When stannite Cu2CdSnSe4 (space group I-42m) is calculated with DFT (LDA), the mean atomic volume is 23.5 A^3/atom. Experimentally, Cu2CdSnSe4 (I-42m) has a volume of 24.26 Å³/atom (diffraction).
We ran DFT (PBEsol) on NaAsF6 (space group Fm-3m, No. 225) (remark: doubtful) and found that its mean atomic volume is 16.5 A^3/atom.
When HfNb2TiSi4 (space group Pmmm, No. 47) (under an applied pressure of 10 GPa) is calculated with DFT (PBEsol), the mean atomic volume is 14.6 A^3/atom.
When δ-TiN (biaxial ε_∥ = +2%, (001) plane) is calculated with MEAM (force field), the mean atomic volume is 9.8 A^3/atom. Experiment gives unstrained TiN (Fm-3m) a volume of 9.49 Å³/atom (diffraction).
We ran DFT (PBEsol) on Ta5NbC6 (space group C2/m, No. 12) (uniaxial strain ∥ [100]: +0.8%) and found that its mean atomic volume is 11.0 A^3/atom.
We ran DFT (LDA) on Ni6BSi2 (space group P-62m, No. 189) (biaxial ε_∥ = +0.8%, (10-10) plane) and found that its mean atomic volume is 9.8 A^3/atom. Experimentally, unstrained Ni6BSi2 (P-62m) has a volume of 10.38 Å³/atom (diffraction).
We ran r²SCAN+rVV10 on α-SnO and found that its mean atomic volume is 17.2 A^3/atom. Experiment gives it a volume of 17.48 Å³/atom (diffraction).
We ran DFT (r2SCAN) on Ti3CN2 (space group C2/c, No. 15) and found that its mean atomic volume is 9.7 A^3/atom.
We ran PBE+D3(BJ) on ScSe (space group P-3m1, No. 164) (biaxial ε_∥ = -2%, (0001) plane) and found that its mean atomic volume is 21.2 A^3/atom. In the lab, unstrained ScSe (Fm-3m) shows a volume of 20.09 Å³/atom (diffraction).
We ran rev-vdW-DF2 on B2NP (space group C2/m) and found that its mean atomic volume is 12.2 A^3/atom.
When GeSi11 (space group Cm, No. 8) (biaxial ε_∥ = -1.6%, (001) plane) is calculated with Tersoff (force field), the mean atomic volume is 19.8 A^3/atom.
We ran rigid-ion Morse (force field) on SrCaTiSnO6 (space group I-4) (-1.5% biaxial strain in the (100) plane) and found that its mean atomic volume is 12.1 A^3/atom.